Computed values

PBEsol predicts that In5Sn2 [C2/m] (remark: doubtful) has an electronic density of states near the Fermi level (within about 0.2 eV) of 0.450 states/eV per atom.
MACE-MPA-0 (machine-learned potential) predicts that Ca3GeO [Imma] has an average volume per atom of 21.7 Å3/atom. Experimentally, Ca3GeO (Pm-3m) has a volume of 21.14 Å³/atom (diffraction).
DD-r2SCANH gives C8H6Cl2N2 [Pca2_1] a computed Eg^dir of 5.535 eV. When it is measured, the optical gap is 3.8 eV (single crystal, along b, 294 K, polarized transmittance).
r²SCAN gives Zr5Au3 [P4/mmm] an average volume per atom of 20.8 Å3/atom.
GFN1-xTB (tight binding) predicts that Si2C3 [C2/m] (uniaxially strained by -1% along [100]) has an average volume per atom of 10.4 Å3/atom.
PBEsol predicts that Be2Si2P3Bi [C2] has a wavenumber of the lowest-lying optical phonon at the Brillouin zone centre (negative if imaginary) of 108.5 1/cm.
PBEsol gives Mg3LuTi2N3O3 [C2/m] an electronic density of states near the Fermi level (within about 0.4 eV) of 0.289 states/eV per atom, a Voigt–Reuss–Hill shear modulus of 143.0 GPa, a polycrystalline Young's modulus (Hill) of 345.1 GPa, a Poisson's ratio (Hill) of 0.206, a polycrystalline longitudinal sound velocity of 8.082 km/s and a speed of sound (shear waves, polycrystal) of 4.917 km/s.
HISS gives CrWPt6 [P-6m2] a net magnetization of 0.61 Bohr magnetons per atom.
HSE06 predicts that CaRhO6Br [P312] has a computed bandgap energy of 2.60 eV.
mBJ gives MgCdZnHgTe4 [Pmm2] (-2% uniaxial strain along [010]) a harmonic mean of the directional hole effective masses of 0.352 m_e.
PBEsol predicts that fcc cobalt (↑↑↓↓ spin order) has a net magnetization of 0.00 Bohr magnetons per atom. Experimentally, Co (fcc, Fm-3m) has a saturation moment per atom of 1.739 μB.
LDA predicts that Pb3Cd2S5 [I4/mmm] (biaxial ε∥ = +1.5%, (100) plane) (remark: doubtful: the gap is so narrow that the bands may be inverted) has an effective mass of electrons of 0.23 m_e.
r²SCAN gives CoPt2Ni8 [C2/m] an electronic density of states near the Fermi level (within about 0.4 eV) of 1.067 states/eV per atom, a spin polarisation of the electronic states near the Fermi level of -70.28 % and a maximum local spin moment of 2.044 μB.
CHGNet 0.3.0 (machine-learned potential) predicts that hexagonal zinc telluride [P6_3mc] (biaxial ε∥ = +1.5%, (11-20) plane) has an E_strain of 1.778 meV per atom and a mean in-plane stress (negative in compression) of 0.660 GPa.
r²SCAN gives TiNiB [P-3m1] (in the unit cell of TiAuB) a mean NN distance of 2.280 angstrom and an average distance from the Ni site to its 12 nearest neighbors of 2.937 angstrom.
AM05 gives CsRbLiSb [P2_1/m] an incompressibility of 13 GPa.
HSE06 gives Y3Ga2Al2N7 [R3m] (in the unit cell of Sc3Ga2Al2N7) a computed Eg^dir of 1.534 eV.
HSE06 gives SrLa2SnO6 [R3] (biaxial ε∥ = +2%, (0001) plane) an effective mass of electrons of 0.50 m_e.
AFQMC predicts that magnesium oxide [Pm-3m] has an average volume per atom of 9.1 Å3/atom. In experiments on MgO (Fm-3m), the volume is 9.33 Å³/atom (298 K, diffraction).
MS0 predicts that Ni3AgSb2Bi [Cm] has an electronic density of states near the Fermi level (within about 0.2 eV) of 0.428 states/eV per atom.
SevenNet-l3i5 (machine-learned potential) predicts that Ti3P [I-4] has an average volume per atom of 15.4 Å3/atom.
HSE06+BSE gives delafossite AgAlO2 [R-3m] (-1.5% uniaxial strain along [11-20]) a median photon energy of the optical transitions of 5.328 eV.
PBEsol predicts that Ta2Cu [Fmmm] has an average volume per atom of 15.7 Å3/atom.
PET-OMat-S (machine-learned potential) gives In3GaAsSb3 [R3m] a wavenumber of the lowest-lying optical phonon at the Brillouin zone centre (negative if imaginary) of 25.82 1/cm.
MACE-MPA-0 (machine-learned potential) predicts that Al3S4 [P-43m] has an elastic-constant Debye temperature TD of 358.2 K.
r²SCAN gives Cu2ZnGeSTe3 [Cm] an average volume per atom of 24.8 Å3/atom.
r²SCAN gives MnBi2AlO6 [R3] (remark: without LO-TO splitting) a highest optical phonon frequency at Γ of 687 1/cm.
r2SCAN+rVV10 gives Fe5Ni6Si [C2/m] (remark: doubtful: it includes the strain energy of another functional's geometry) a formation energy from the elements of -0.17 eV per atom.
r²SCAN gives Sc4RhCu2In [R-3m] (at p = 8 GPa) a volume strain εV of -6.769 %.
PET-MAD-S 1.6 (machine-learned potential) gives Cd2Sn2ZnSe5 [R3m] (at p = 1.5 GPa) an average volume per atom of 23.1 Å3/atom.
EAM (force field) gives Co4Cu5Ni [P2/m] (uniaxially strained by -0.8% along [100]) an E_strain of 0.390 meV per atom and a tension-positive uniaxial stress of -1.372 GPa.
SevenNet-l3i5 (machine-learned potential) predicts that BaZrS4 [C2/c] (remark: without LO-TO splitting) has a highest optical phonon frequency at Γ of 504 1/cm.